DFT results

| formula | symmetry | functional | result | lab value |
|---|---|---|---|---|
| monoclinic LiAsF4 | C2 | r2SCAN | bulk elastic modulus 9 GPa | - |
| orthorhombic YOF | Pca21 | HSE06 | calculated direct gap E_g^dir 6.86 eV; density ρ 4.98 g/cm^3 | YOF (R-3m): band gap 7.2 eV (powder); YOF (phase not stated): density 5.18 g/cm³ |
| Eu2HfO4 | Cmce | r2SCAN | calculated band gap E_g 0.38 eV | - |
| FeZrCl6 | C2/c | r²SCAN+U | formation energy per atom -1.76 eV per atom | - |
| cubic EuSiO3 | Pm-3m | PBE | maximum local magnetic moment 6.67 μ_B; μ_0M 1.55 T; Fermi-level spin polarization magnitude 95 %; E(lowest non-FM order) − E(FM) 6 meV per magnetic atom | - |
| orthorhombic TlCuZrTe3 | Cmcm | HSEsol | calculated band gap E_g 0.28 eV | - |
| tetragonal Ac2NiCoO6 | P4/mmm | r²SCAN+U | density ρ 9.25 g/cm^3; decomposition energy ΔE_d (compound minus competing phases) 6 meV/atom; DOS at the Fermi level 0.09 per eV per atom | - |
| orthorhombic Tl4AgInTe4 | I222 | PBEsol | net spin moment 0.00 Bohr magnetons per atom | - |